{"compound": "La₆BO₆N₃", "space_group": "No. 63", "system": "conduction electrons", "method": "r2SCAN with spin–orbit coupling", "900 K Seebeck coefficient when doped to 1e+18 carriers per cubic centimeter [μV/K]": -590, "900 K Seebeck coefficient when doped to 1e+19 carriers per cubic centimeter [μV/K]": -393, "900 K Seebeck coefficient when doped to 1e+20 carriers per cubic centimeter [μV/K]": -198}
{"compound": "EuHBr", "space_group": "P4/nmm", "system": "at 300 K", "method": "DFT-r2SCAN", "a-axis lattice thermal conductivity [W/m·K]": 3.6, "κL,b [W/m·K]": 3.6, "lattice thermal conductivity along [001] [W/m·K]": 1.7}
{"compound": "Rb2CeSc2S6", "space_group": "C2/m", "system": "at 600 K", "method": "r2SCAN+rVV10", "phonon frequency below which 50% of the heat is carried for a grain size of 100 nm [cm-1]": 54, "phonon frequency below which 90% of the heat is carried for a grain size of 100 nm [cm-1]": 184}
{"compound": "AgCdInSe3", "space_group": "Cm", "method": "r2SCAN+rVV10", "minimum In–Se interatomic distance [Å]": 2.55, "minimum Ag–Se interatomic distance [Å]": 2.61, "minimum Cd–Se interatomic distance [Å]": 2.61}
{"compound": "BiGa2Al(BO3)4", "space_group": "C2", "method": "DFT-r2SCAN", "1D u_rms(Bi) at 298 K [Å]": 0.074, "1D u_rms(Ga) at 298 K [Å]": 0.061, "1D u_rms(Al) at 298 K [Å]": 0.063, "1D u_rms(B) at 298 K [Å]": 0.066, "1D u_rms(O) at 298 K [Å]": 0.077}
{"compound": "YSbF₈", "space_group": "No. 11", "method": "DFT-r2SCAN", "electronic contribution to the dielectric constant": 2.23, "ionic dielectric constant": 3.78, "refractive index n": 1.49, "birefringence": 0.043, "electronic zero-frequency reflectivity R(0)": 0.039, "electronic dipole polarizability [Å³ per formula unit]": 9.40}
{"compound": "perovskite LaRhO₃", "system": "positive charge carriers (holes)", "method": "r2SCAN with spin–orbit coupling", "remark": "The undoped crystal's own electrons and holes change the coefficient by 10 μV/K or more up to 10¹⁸ per cm³ at 600 K and up to 10¹⁹ at 900 K, and the second set's often at heavier doping and lower temperature too. Those values, of which some even have their sign reversed, hang on the gap, and on giving electrons and holes the same relaxation time. r2SCAN usually makes a gap too narrow. HSE06 gives these bands a gap of 2.12 eV", "900 K Seebeck coefficient when doped to 1e+18 carriers per cubic centimeter [μV/K]": -187, "900 K Seebeck coefficient when doped to 1e+19 carriers per cubic centimeter [μV/K]": 224, "900 K Seebeck coefficient when doped to 1e+20 carriers per cubic centimeter [μV/K]": 396, "900 K Seebeck coefficient when doped to 1e+21 carriers per cubic centimeter [μV/K]": 218}
{"compound": "W₃Se₄S₂", "space_group": "No. 187", "method": "r2SCAN+rVV10 and r2SCAN", "frequency of the strongest IR mode [cm-1]": 251, "integrated molar absorption coefficient of the strongest IR band [km/mol]": 56.1, "total infrared intensity [km/mol]": 68.8, "frequency of the highest polar LO mode [cm-1]": 426}
{"compound": "cubic perovskite SrHfO₃", "system": "conduction electrons", "method": "HSE06 with spin–orbit coupling", "maximum power factor per unit relaxation time (PF/τ) for Seebeck magnitudes ≥ 100 μV/K at room temperature [×10¹⁰ W/(m K² s)]": 7.0, "maximum power factor per unit relaxation time (PF/τ) for Seebeck magnitudes ≥ 100 μV/K at 600 K [×10¹⁰ W/(m K² s)]": 26}
{"compound": "Zn₂Mn(PO₄)₂", "space_group": "No. 14", "system": "at a temperature of 300 K", "method": "r2SCAN+U", "phonon frequency below which 50% of the heat is carried for a grain size of 100 nm [cm-1]": 59, "phonon frequency below which 90% of the heat is carried for a grain size of 100 nm [cm-1]": 190}
{"compound": "C49 TiSi₂", "space_group": "No. 63", "method": "DFT-r2SCAN", "dω/dP of the highest-frequency phonon [cm-1/GPa]": 3.9, "Grüneisen constant of the highest-frequency vibration": 1.06, "minimum mode Grüneisen parameter γ_min (ω ≥ 50 cm-1)": 0.98, "bulk modulus (K) [GPa]": 130, "observed": "TiSi2 (Fddd): bulk modulus 148.9 GPa (single crystal, Hill average of Nakamura's measured elastic constants)"}
{"compound": "SrGe2P2", "space_group": "P42mc", "method": "DFT-r2SCAN", "strontium phonon band centre [cm-1]": 86, "germanium phonon band centre [cm-1]": 190, "phosphorus phonon band centre [cm-1]": 251}